Formula  Space group  System  Functional  Remark  Result  observed
indium gallium aluminum oxide (InGaAl₂O₆)  R3, No. 146  -  revPBE+D3(BJ)  doubtful: it includes the strain energy of another functional's geometry  ΔHf -2.26 eV per atom  -
K2NiF4-type strontium orthostannate  I4/mmm, No. 139  biaxially strained by -2% in the (100) plane  B3LYP  -  calculated minimum direct band gap 5.580 eV  unstrained Sr2SnO4 (Cmce): optical gap 4.6 eV (roughly, at an unstated temperature, by optical absorption)
Ta2Ti2CN  Pm  -  MACE-MPA-0 (machine-learned potential)  -  ΔHf -0.87 eV per atom  -
NiSi (nickel monosilicide)  Pmmn, No. 59  4 GPa  DFT-PBE  -  longest Ni bond length in the first coordination shell 2.658 Å; relative change in volume ΔV/V0 -2.285 %  -
WS₂ (tungsten disulfide)  -  sheet, biaxial strain ε∥ = +2%  hybrid DFT (HSE06)  -  calculated band gap 2.03 eV  -
CrNbO4  Cmcm  -  DFT-PBEsol  -  conduction-band effective mass 0.83 m₀  -
lithium chromium oxide (Li₃Cr₂O₅)  Cm, No. 8  -  PBE+U  -  ΔHf -2.27 eV per atom  -
Nb₆CN₅  P2/m, No. 10  -  PET-MAD-S 1.6 (machine-learned potential)  -  V/N 11.0 Å^3/atom  -